DFT results

Task: estimate the DFT (PBEsol) result for LaPt2ZnSi2 in P-3m1.
Answer: resistivity at 300 K 50.6 μΩ cm

Q: What does DFT (PBEsol) give for PtAu2Zn in P4mm (at the lattice parameters of NiAu2Zn)?
A: The resistivity at 300 K is 3.9 μΩ cm.

Q: What does DFT (PBEsol) give for WVSiGe3 in Cm?
A: The resistivity at 300 K is 17.5 μΩ cm.

Task: estimate the DFT (PBEsol) result for Mo4ZnC2P in P-6m2 (on the lattice of Nb4ZnC2P).
Answer: resistivity at 300 K 74.6 μΩ cm

Task: estimate the DFT (r2SCAN) result for HfVW2 in F-43m (on the lattice of NbVW2).
Answer: resistivity at 300 K 12.0 μΩ cm

Task: estimate the DFT (r2SCAN) result for BaSr2Mg in Fm-3m (remark: doubtful: two programs disagree under PBEsol).
Answer: resistivity at 300 K 49.2 μΩ cm

Task: estimate the DFT (PBEsol) result for Ba2ZnSi in R3m (on the lattice of Ba2AuSi) (remark: doubtful).
Answer: resistivity at 300 K 104.1 μΩ cm

Q: What does DFT (PBEsol) give for Sn3C in R-3m?
A: The resistivity at 300 K is 23.5 μΩ cm.

Task: estimate the DFT (r2SCAN) result for Hf2Nb2CN3 in P-3m1.
Answer: resistivity at 300 K 51.4 μΩ cm

Task: estimate the DFT (r2SCAN) result for TiP-type ZrAs (at a pressure of 10 GPa).
Answer: resistivity at 300 K 28.0 μΩ cm
In the lab, ZrAs (P63/mmc) at ambient pressure shows a resistivity of 393 μΩ cm (powder, 300 K, four-lead).

Q: What does DFT (r2SCAN) give for Ti4C3 in Cmmm?
A: The resistivity at 300 K is 25.7 μΩ cm.

Task: estimate the DFT (r2SCAN) result for MoIrPt in I4mm (remark: doubtful).
Answer: resistivity at 300 K 13.2 μΩ cm

Task: estimate the DFT (PBEsol) result for Y3Cu2Ag in P4/mmm (at the lattice parameters of Y3Au2Ag).
Answer: resistivity at 300 K 27.5 μΩ cm

Task: estimate the DFT (PBEsol) result for Y2Ir3Cu in R-3m.
Answer: resistivity at 300 K 37.5 μΩ cm

Q: What does DFT (PBEsol) give for MgScCu2 in Fm-3m?
A: The resistivity at 300 K is 13.9 μΩ cm.

Q: What does DFT (PBEsol) give for ScHfZnCd in P4mm (at the lattice parameters of ScHfZnIn)?
A: The resistivity at 300 K is 32.5 μΩ cm.

Q: What does DFT (r2SCAN) give for D019 MoIr3?
A: The resistivity at 300 K is 14.9 μΩ cm.

Task: estimate the DFT (r2SCAN) result for AuLiCu2 in P4/mmm.
Answer: resistivity at 300 K 4.2 μΩ cm

Task: estimate the DFT (r2SCAN) result for T′-La2CuO4 in I4/mmm (+1% biaxial strain in the (001) plane).
Answer: resistivity at 300 K 38.9 μΩ cm

Task: estimate the DFT (r2SCAN) result for Zr3Nb3N4 in R32 (at the lattice parameters of Zr3Mo3N4).
Answer: resistivity at 300 K 97.9 μΩ cm

Task: estimate the DFT (PBEsol) result for NbMoSi2 in Imm2.
Answer: resistivity at 300 K 40.9 μΩ cm

Q: What does DFT (r2SCAN) give for Y3ZnAl2 in P4/mmm?
A: The resistivity at 300 K is 31.3 μΩ cm.

Task: estimate the DFT (PBEsol) result for YRuIrSi2 in I-4m2.
Answer: resistivity at 300 K 10.6 μΩ cm

Q: What does DFT (r2SCAN) give for TaZn3 in P4/mmm?
A: The resistivity at 300 K is 10.8 μΩ cm.